According to PET-OMat-S (machine-learned potential), BInP2 (space group P-4m2) (remark: without LO-TO splitting) has a top optical phonon of 618 cm⁻¹.
At the DFT (r2SCAN) level, Hg4SSe2Te (space group P3m1) (remark: without LO-TO splitting) shows a top optical phonon of 247 cm⁻¹.
According to DFT (LDA), CuNaS (space group P4/nmm) (+1% biaxial strain in the (001) plane) (remark: without LO-TO splitting) has a top optical phonon of 281 cm⁻¹.
According to GFN1-xTB (tight binding), S8Ti3Zr (space group C222) (remark: without LO-TO splitting) has a top optical phonon of 408 cm⁻¹.
At the PET-OMat-S (machine-learned potential) level, Mg2BiVN4 (space group I-4m2) (remark: without LO-TO splitting) shows a top optical phonon of 520 cm⁻¹.
According to DFT-PBE, L12 AuPd3 (+1% biaxial strain in the (110) plane) (remark: without LO-TO splitting) has a top optical phonon of 188 cm⁻¹.
At the DFT-PBEsol level, Cu2InO4Sc (space group P-3m1) (on the lattice of Cu2InAlO4) (remark: without LO-TO splitting) shows a top optical phonon of 798 cm⁻¹.
At the PET-OMat-S (machine-learned potential) level, GeSiTi2 (space group P2/m) (-3.6% uniaxial strain along [100], other dimensions held) (remark: without LO-TO splitting) shows a top optical phonon of 370 cm⁻¹.
At the DFT-PBE level, Au2Sr (space group P6/mmm) (-1.5% biaxial strain in the (0001) plane) (remark: without LO-TO splitting) shows a top optical phonon of 127 cm⁻¹.
At the DFT-PBEsol level, NbPS4 (space group I-4) (+2% biaxial strain in the (001) plane) (remark: without LO-TO splitting) shows a top optical phonon of 436 cm⁻¹.
According to DFT-PBEsol, Al4PAs2Sb (space group Pmm2) (+2.4% uniaxial strain along [100], other dimensions held) (remark: without LO-TO splitting) has a top optical phonon of 404 cm⁻¹.
At the PET-OMat-S (machine-learned potential) level, Ge3Si3N8 (space group R3) (remark: without LO-TO splitting) shows a top optical phonon of 880 cm⁻¹.
At the DFT-PBEsol level, Al3GaO6 (space group R-3) (remark: without LO-TO splitting) shows a top optical phonon of 716 cm⁻¹.
According to DFT-PBE, KNbO3 (space group Amm2) (started as Amm2) (remark: without LO-TO splitting) has a top optical phonon of 605 cm⁻¹. In the lab, it shows a highest zone-centre phonon of 602 cm⁻¹ (orthorhombic perovskite, ceramic, 300 K, Raman scattering).
According to GFN1-xTB (tight binding), 2H-AsGa (remark: without LO-TO splitting) has a top optical phonon of 216 cm⁻¹. In experiments on AsGa (P63mc), the highest zone-centre phonon is 267 cm⁻¹ (nanostructure, Raman scattering at room temperature).
At the SevenNet-0 (machine-learned potential) level, Co3Sn4V4 (space group P3m1) (remark: without LO-TO splitting) shows a top optical phonon of 240 cm⁻¹.
At the MACE-MPA-0+D3(BJ) (machine-learned potential) level, Li2TaNbO6 (space group Pmm2) (remark: without LO-TO splitting) shows a top optical phonon of 863 cm⁻¹.
According to r2SCAN+D4, zinc-blende MgSe (remark: without LO-TO splitting) has a top optical phonon of 277 cm⁻¹.
At the MACE-MPA-0 (machine-learned potential) level, AsIn4P2Sb (space group P-4m2) (at 8 GPa) (remark: without LO-TO splitting) shows a top optical phonon of 342 cm⁻¹.
According to PET-OMat-S (machine-learned potential), ScTaInC (space group P-6m2) (remark: without LO-TO splitting) has a top optical phonon of 593 cm⁻¹.
According to SevenNet-l3i5 (machine-learned potential), BeBr2 (space group P3121) (remark: without LO-TO splitting) has a top optical phonon of 558 cm⁻¹. Measurements on BeBr2 (Ibam) find a highest zone-centre phonon of 585 cm⁻¹ (powder, Raman spectroscopy).
At the SevenNet-0 (machine-learned potential) level, FeNi9Pt2 (space group Cmmm) (remark: without LO-TO splitting) shows a top optical phonon of 252 cm⁻¹.
At the DFT (LDA) level, CeP12Ru4 (space group Im-3) (at 6 GPa) (remark: without LO-TO splitting) shows a top optical phonon of 454 cm⁻¹.
According to DFT-PBEsol, hcp Al (space group P63/mmc) (remark: without LO-TO splitting) has a top optical phonon of 321 cm⁻¹.
At the MACE-MPA-0 (machine-learned potential) level, CsNaNb2O6 (space group P4/mmm) (remark: without LO-TO splitting) shows a top optical phonon of 783 cm⁻¹.
At the CHGNet 0.3.0 (machine-learned potential) level, chalcopyrite As2GeZn (space group I-42d) (remark: without LO-TO splitting) shows a top optical phonon of 166 cm⁻¹. Experiment gives it a highest zone-centre phonon of 276 cm⁻¹ (room-temperature micro-Raman).
According to GFN1-xTB (tight binding), W4Se7Te (space group P3m1) (-3.6% biaxial strain in the (0001) plane) (remark: without LO-TO splitting) has a top optical phonon of 323 cm⁻¹.
According to EAM (force field), L10 NiFe (space group P4/mmm) (-2% biaxial strain in the (001) plane) (remark: without LO-TO splitting) has a top optical phonon of 497 cm⁻¹.
According to DFT-PBEsol, calcite-type AlBO3 (remark: without LO-TO splitting) has a top optical phonon of 1246 cm⁻¹.
According to DFT-PBEsol, vacancy-ordered double perovskite Cl6Cs2Sn (space group Fm-3m) (+1% biaxial strain in the (001) plane) (remark: without LO-TO splitting) has a top optical phonon of 283 cm⁻¹. When unstrained Cl6Cs2Sn (vacancy-ordered double perovskite, Fm-3m) is measured, the highest zone-centre phonon is 308 cm⁻¹ (powder, Raman spectroscopy).
According to PET-OMAD-S (machine-learned potential), CuGaAsCl (space group I212121) (remark: without LO-TO splitting) has a top optical phonon of 308 cm⁻¹.
At the DFT-PBE level, wurtzite AlN (+0.75% biaxial strain in the (0001) plane) (remark: without LO-TO splitting) shows a top optical phonon of 702 cm⁻¹. When AlN (F-43m) is measured, the highest zone-centre phonon is 646 cm⁻¹ (film, infrared spectroscopic ellipsometry).